HSE06 predicts that AgAl3NiPtZr3 [#174] has a calculated VBM–CBM gap of 0.0 eV. HSE06 gives InPSn [#107] a calculated VBM–CBM gap of 0.0 eV. HSE06 gives Al4As5Ga [#119] (uniaxial strain ∥ [110]: +2%, transverse dimensions constant) a calculated VBM–CBM gap of 2.1 eV. MVS predicts that K3SeTaTe3 [#36] (Cm ordered phase, 39% dissimilar pairs) has a calculated VBM–CBM gap of 2.1 eV. DSH gives F6Rb3Sb [#146] a calculated VBM–CBM gap of 8.3 eV. PBE0@PBE gives InGa2Al3N6 [P3m1] (-2.25% biaxial strain in the (0001) plane, other dimensions held) a calculated VBM–CBM gap of 3.0 eV. HSE06 gives Ga2HfMgO6 [#146] a calculated VBM–CBM gap of 5.4 eV. r2SCAN+rVV10 gives Ge3N4O2Si [#1] (+4.5% equibiaxial strain in (001)) a calculated VBM–CBM gap of 3.1 eV. HSE06 predicts that Al4As4PSb [#44] (at p = 6 GPa) has a calculated VBM–CBM gap of 0.0 eV. HSE06 predicts that MgZnSe2 [I-42d] has a calculated VBM–CBM gap of 3.0 eV. HSE06 gives Au2BiScSe4 [#38] a calculated VBM–CBM gap of 0.8 eV. r²SCAN predicts that In5P3As2 [C2] has a calculated VBM–CBM gap of 0.6 eV. When In5P3As2 (alloy, F-43m) is measured, the band gap is 0.93 eV (film, 4 K, photoluminescence). LDA gives TiW5Al2 [P-4m2] a calculated VBM–CBM gap of 0.0 eV. LDA gives Ba2MoNbO6 [#225] (remark: not the ground state) a calculated VBM–CBM gap of 0.0 eV. r2SCAN+D3(BJ)-ATM predicts that BiGaPt2Zr2 [#122] (biaxially strained by +2% in the (110) plane, cell otherwise fixed) has a calculated VBM–CBM gap of 0.9 eV. LDA predicts that BIr3Pb [#166] has a calculated VBM–CBM gap of 0.0 eV. PBE0 gives ZrSHCl [R3m] a calculated VBM–CBM gap of 3.7 eV. WC predicts that molybdenum mononitride (MoN) [#194] (uniaxially strained by +2.4% along [1-100]) has a calculated VBM–CBM gap of 0.0 eV. In the lab, unstrained MoN (P63mc) shows a band gap of 0 eV (a metal, no gap). PBEsol predicts that AlMoRu [#187] has a calculated VBM–CBM gap of 0.0 eV. r²SCAN gives copper(II) selenide (CuSe) [#87] a calculated VBM–CBM gap of 0.0 eV. vdW-DF-C09 gives RhSc5Zn4 [#123] a calculated VBM–CBM gap of 0.0 eV. evGW0@r2SCAN gives As2Ba3BiNa3 [#189] (at p = 3 GPa) a calculated VBM–CBM gap of 1.5 eV. HSE06 gives GaLaPt2 [#194] a calculated VBM–CBM gap of 0.0 eV. PBEsol gives BiBr5Sr4 [#12] a calculated VBM–CBM gap of 1.2 eV.